Simulation summary

Calculations on VZn3 (P63/mmc, No. 194) with GGA-PBEsol yield a density of states within about 0.2 eV of the Fermi energy of 0.707 states/eV per atom and a largest single-site spin moment (m_max) of 0.788 μB.

Calculations on LaCN2Cl (P21/m, No. 11) (-1.2% biaxial strain in the (001) plane) with revTPSS yield an average volume per atom of 15.7 Å³/atom. As measured, unstrained LaCN2Cl (P21/m) has a volume of 15.92 Å³/atom (diffraction).

Calculations on MgHg3Se4 (Pc, No. 7) (+1% uniaxial strain along [001]) with r²SCAN yield an E(ε) − E(0) of 0.369 meV atom⁻¹ and a uniaxial stress σ (positive in tension) of 0.426 GPa.

With GGA-PBEsol, we obtain for Fe4Co6MnPd5 (P-1) an average volume per atom of 12.3 Å³/atom.

Calculations on Ru3CoPtNi (P4mm) (on the lattice of Fe3CoPtNi) with GGA-PBEsol yield a density of states within about 0.2 eV of the Fermi energy of 1.201 states/eV per atom, a spin polarization P close to the Fermi level of -6.77 % and a largest single-site spin moment (m_max) of 0.967 μB.

Calculations on CaBiF6 (R-3, No. 148) with GGA-PBEsol (remark: doubtful: the average over energy may be far from the value at the Fermi level itself, and can even change the other way) yield a density of states within about 0.4 eV of the Fermi energy of 0.340 states/eV per atom.

With r²SCAN+D3(BJ), we obtain for 4Hb-tantalum disulfide (P63/mmc, No. 194) (+1.5% biaxial strain in the (0001) plane) a density of states within about 0.4 eV of the Fermi energy of 0.530 states/eV per atom, an E(ε) − E(0) of 6.619 meV atom⁻¹ and a mean biaxial stress (tension positive) of 3.606 GPa.

With GGA-PBEsol, we obtain for zirconia (P42/nmc, No. 137) a calculated Eg^dir of 4.095 eV. When ZrO2 (tetragonal, P42/nmc) is measured, the smallest direct gap is 5.87 eV (film, nanostructure, 5 nm layers in Al2O3 nanolaminate, Al2O3 absorption subtracted, optical transmission and reflection).

With HSE06, we obtain for Pt3TeSe3S2 (Cm, No. 8) (-4.5% biaxial strain in the (010) plane) a density of states within about 0.2 eV of the Fermi energy of 0.104 states/eV per atom.

With r²SCAN, we obtain for TiMoPt4Ag2 (P-4m2, No. 115) an average volume per atom of 15.8 Å³/atom.

With TPSS, we obtain for wurtzite ZnS (P63mc) (started as wurtzite) a calculated band gap of 2.35 eV. In the lab, it shows a band gap of 3.91 eV (2H, 2 K, gap at Gamma).

Calculations on Pt3SeS3Te2 (P3m1, No. 156) with r²SCAN+D3(BJ) yield an enthalpy of formation of -0.40 eV/atom.